r²SCAN+rVV10 predicts that orthorhombic Sr₂AlGe₃ (Pnma, No. 62) has a volume of 25.3 Å³/atom. r²SCAN predicts that orthorhombic HfFeGe₂ (Pbam, No. 55) has a volume of 15.5 Å³/atom. r²SCAN+rVV10 gives orthorhombic Pb₃₁FeSe₃₂ (Fmm2, No. 42) a volume of 28.8 Å³/atom. r²SCAN predicts that monoclinic Mg₇Au₂In (C2/m, No. 12) has a volume of 20.1 Å³/atom. r²SCAN+rVV10 gives Bi2TeBr (R-3m) a volume of 35.8 Å³/atom. r²SCAN predicts that tetragonal Zr₄Co (I4/mmm, No. 139) has a volume of 20.5 Å³/atom. r²SCAN gives monoclinic TiW₂₃Rh₄₈ (Pm, No. 6) a volume of 14.3 Å³/atom. r²SCAN predicts that NbWMo (Fmm2) has a volume of 16.4 Å³/atom. In experiments on UAl3 (Pm-3m), the volume is 19.23 Å³/atom (diffraction). r²SCAN gives L12 UAl₃ (spin-restricted) a volume of 18.8 Å³/atom. r²SCAN+rVV10 gives tetragonal CuZn₂GaTe₄ (I-42m, No. 121) a volume of 27.6 Å³/atom. HSE gives orthorhombic Sr₄Ga₆O₁₃ (Iba2, No. 45) a volume of 12.3 Å³/atom. r²SCANh gives Ca8In15SbO32 (Cm) (no spin) a volume of 14.2 Å³/atom. Experimentally, Nb5Si3 (I4/mcm) has a volume of 15.91 Å³/atom (diffraction). r²SCAN predicts that tetragonal Nb₅Si₃ (I4/mcm, No. 140) has a volume of 16.0 Å³/atom. r²SCAN gives YFe4Al8 (I4/mmm) a volume of 14.6 Å³/atom. r²SCAN gives cubic Zr₃Al₂N (P4₁32, No. 213) a volume of 16.8 Å³/atom. r²SCAN predicts that tetragonal Sr₁₅BiGe₁₆O₄₈ (I4mm, No. 107) has a volume of 11.1 Å³/atom. In the lab, CaNiSi2O6 (C2/c) shows a volume of 10.88 Å³/atom (diffraction). r²SCANh predicts that CaNiSi2O6 (C2/c) has a volume of 10.8 Å³/atom. r²SCAN gives monoclinic Mn₉Co₈NiAl₁₈ (C2/m, No. 12) a volume of 12.4 Å³/atom. r²SCAN0 gives Sr24Hf5ZrO36 (P-3) a volume of 15.5 Å³/atom. r²SCAN gives monoclinic Ag₂MgGeO₄ (Pc, No. 7) a volume of 13.8 Å³/atom. Experimentally, NbPd3 (I4/mmm) has a volume of 14.90 Å³/atom (diffraction). r²SCAN predicts that D022 NbPd₃ (I4/mmm, No. 139) has a volume of 15.3 Å³/atom. r²SCAN+rVV10 predicts that orthorhombic HgGaSbTe (P222₁, No. 17) has a volume of 31.8 Å³/atom. Experimentally, YbMg2Bi2 (P-3m1) has a volume of 29.57 Å³/atom (173 K, diffraction). r²SCAN+rVV10 predicts that YbMg2Bi2 (P-3m1) has a volume of 29.2 Å³/atom. r²SCAN+rVV10 predicts that Li9AgCd2 (P-3m1) has a volume of 17.6 Å³/atom.